First-principles data

Compound & Symmetry & Case & measured & Theory & Remark & Highest optical phonon frequency at Γ [cm⁻¹] \\
\hline
BST50 (BaSrTi$_{2}$O$_{6}$) & Fm-3m & +3% axial strain in the [111] direction & - & rigid-ion Morse (force field) & without LO-TO splitting & 789 \\
yttrium niobate (YNbO$_{4}$) & P2/c & biaxial ε$_{∥}$ = -1%, (010) plane & unstrained YNbO4 (M fergusonite (monoclinic), C2/c): highest zone-centre phonon = 832 cm⁻¹ (Raman-active modes only, Raman spectroscopy) & DFT-PBEsol & without LO-TO splitting & 804 \\
Ir3Ni5 & Cmm2 & - & - & PET-OMat-S (machine-learned potential) & without LO-TO splitting & 255 \\
HfMoN$_{2}$ & P-3m1 & - & - & DFT-PBEsol & without LO-TO splitting & 579 \\
CuBiBr$_{4}$ & Cmmm & - & - & DFT-r2SCAN & without LO-TO splitting & 178 \\
ZrCrN$_{2}$ & P4/mmm & - & - & DFT-PBEsol & without LO-TO splitting & 570 \\
ordered Si$_{0.5}$Ge$_{0.5}$ & Pmma & shear strain of +1.8% between the [010] and [100] directions & Si0.5Ge0.5 (diamond-type random alloy, Fd-3m): highest zone-centre phonon = 490 cm⁻¹ (film, 300 K, Raman scattering) & DFT-PBEsol & without LO-TO splitting & 480 \\
1T-hafnium diselenide & - & biaxial ε$_{∥}$ = +1%, (0001) plane & - & PBE+D3(BJ) & without LO-TO splitting & 215 \\
Sr$_{2}$RuTaO$_{6}$ & P4/mmm & - & - & MACE-MPA-0 (machine-learned potential) & without LO-TO splitting & 657 \\
Zn$_{7}$S$_{4}$Se$_{3}$ & R3m & - & - & Stillinger-Weber (force field) & without LO-TO splitting & 463 \\
YHf$_{2}$Nb & Pmm2 & - & - & PET-OMat-S (machine-learned potential) & without LO-TO splitting & 156 \\
GeSi$_{2}$ & I-4m2 & +2% axial strain in the [001] direction & - & GFN1-xTB (tight binding) & without LO-TO splitting & 426 \\
Ti$_{2}$Nb$_{2}$VN$_{5}$ & R3m & - & - & MACE-MPA-0 (machine-learned potential) & without LO-TO splitting & 559 \\
W$_{4}$HfCN$_{4}$ & R3m & - & - & MACE-MPA-0 (machine-learned potential) & without LO-TO splitting & 604 \\
C15 ZrMn2 & Fd-3m & - & - & DFT-PBEsol & without LO-TO splitting & 325 \\
aluminum niobate (AlNbO$_{4}$) & Pbcn & biaxial ε$_{∥}$ = -1.2%, (001) plane & - & DFT-PBEsol & without LO-TO splitting & 855 \\